{"formula": "Li₂GeO₃ (lithium metagermanate)", "sg": "Cmc2₁, no. 36", "xc": "r2SCAN0", "calculated smallest valence-to-conduction band separation at the same k-point [eV]": 7.06, "measured": "optical gap 6.0 eV"}
{"formula": "Li2ZnGe", "sg": "F-43m", "xc": "RPBE", "a-axis length [Å]": 6.251, "measured": "a = 6.114 Å (cubic, single crystal, 173 K, single-crystal X-ray diffraction)"}
{"formula": "dolomite calcium magnesium dicarbonate", "sg": "R-3, no. 148", "xc": "LDA", "calculated electronic band gap [eV]": 5.07}
{"formula": "scheelite-type BaMoO4", "sg": "I41/a", "xc": "rev-vdW-DF2", "C33 [GPa]": 84.7, "C44 [GPa]": 28.4, "C66 [GPa]": 34.5}
{"formula": "schafarzikite (FeSb₂O₄)", "xc": "revPBE+D3", "remark": "D3 may have made this false", "average volume per atom [Å3/atom]": 15.8, "measured": "volume 15.58 Å³/atom (diffraction)"}
{"formula": "Zn₂CaP₂", "sg": "P-3m1, no. 164", "xc": "r2SCAN+rVV10", "heat of formation [eV per atom]": -0.84}
{"formula": "inverse spinel NFO", "sg": "Imma, no. 74", "xc": "B3LYP", "remark": "in the model cell's axes, which needn't be the real crystal's", "C11 [GPa]": 309, "C12 [GPa]": 115, "C13 [GPa]": 140, "C33 [GPa]": 267, "C44 [GPa]": 88.4, "C66 [GPa]": 63.2}
{"formula": "orthorhombic Ag₈GeS₆", "xc": "HSEsol", "a-axis length [Å]": 15.012, "b [Å]": 7.414, "c-axis lattice parameter [Å]": 10.502, "measured": "a = 15.149, b = 7.476, c = 10.589 Å (diffraction, on the paper's own axes)"}
{"formula": "NH₄Cl (ammonium chloride)", "sg": "P-43m, no. 215", "xc": "r2SCANh", "average volume per atom [Å3/atom]": 9.4}
{"formula": "Cu3Au-type Rh₃Hf", "xc": "rev-vdW-DF2", "a-axis length [Å]": 3.919, "measured": "a = 3.912 Å (Cu3Au type)"}
{"formula": "AlNaGe", "sg": "P4/nmm, no. 129", "xc": "HSEsol", "average volume per atom [Å3/atom]": 20.9, "measured": "volume 21.46 Å³/atom (diffraction)"}
{"formula": "CsCl-type CdTm", "sg": "Pm-3m, no. 221", "xc": "LAK", "heat of formation [eV per atom]": -0.27}
{"formula": "CrLiGe₂O₆", "sg": "P2₁/c, no. 14", "xc": "PBEsol", "C33 [GPa]": 163, "C44 [GPa]": 55.7, "C66 [GPa]": 61.6}
{"formula": "Na3Li(SO4)2·6H2O", "sg": "R3c", "xc": "rev-vdW-DF2", "C33 [GPa]": 56.8, "C44 [GPa]": 14.6, "C66 [GPa]": 17.1}
{"formula": "aluminate sodalite WAl₆Ca₄O₁₆", "sg": "I-43m, no. 217", "xc": "revPBE", "G_iso [GPa]": 34.7, "E (polycrystalline average) [GPa]": 90.7, "ν (polycrystalline)": 0.305, "C11 [GPa]": 103, "C12 [GPa]": 64.5, "C13 [GPa]": 64.5}
{"formula": "TiBr₄ (titanium(IV) bromide)", "sg": "Pa-3, no. 205", "xc": "PBE+D3", "average volume per atom [Å3/atom]": 34.5, "measured": "volume 35.67 Å³/atom (diffraction)"}
{"formula": "1T-platinum(IV) sulfide", "xc": "r2SCAN+rVV10, corrected for spin-orbit coupling", "heat of formation [eV per atom]": -0.45, "measured": "formation enthalpy -26 kcal/mol, or -0.376 eV/atom (298 K)"}
{"formula": "hexagonal Laves phase Ru₂Gd", "xc": "HSE06+D3", "magnetic moment [μ_B/atom]": 2.07, "measured": "saturation moment per atom 2.1 μB (MgZn2 type, 0 K)"}
{"formula": "LBO (LBO)", "xc": "MS2", "a-axis length [Å]": 8.369, "b [Å]": 7.325, "c-axis lattice parameter [Å]": 5.188, "measured": "a = 8.439, b = 7.372, c = 5.195 Å (123 K, diffraction, on the paper's own axes)"}
{"formula": "C40 VSi2", "sg": "P6422", "xc": "BLYP", "heat of formation [eV per atom]": -0.12, "measured": "formation enthalpy -30 kcal/mol (298 K)"}
{"formula": "rock-salt SnTe", "sg": "Fm-3m", "xc": "vdW-DF-cx", "calculated electronic band gap [eV]": 0.00, "measured": "band gap 0.18 eV"}
{"formula": "rock-salt sodium fluoride", "sg": "Fm-3m, no. 225", "xc": "HSE06+D3", "remark": "without LO-TO splitting", "top zone-centre optical mode [cm^-1]": 274, "measured": "highest zone-centre phonon 250.5 cm⁻¹"}
{"formula": "ZrS3", "sg": "P21/m", "xc": "r2SCAN+D4", "remark": "without LO-TO splitting", "top zone-centre optical mode [cm^-1]": 541, "measured": "highest zone-centre phonon 530 cm⁻¹ (ZrSe3 type, Ag mode, S-S pair stretch, Raman)"}
{"formula": "fcc palladium", "xc": "PBEsol", "spin magnetic moment μ_S on the palladium atom [μ_B]": 0.00}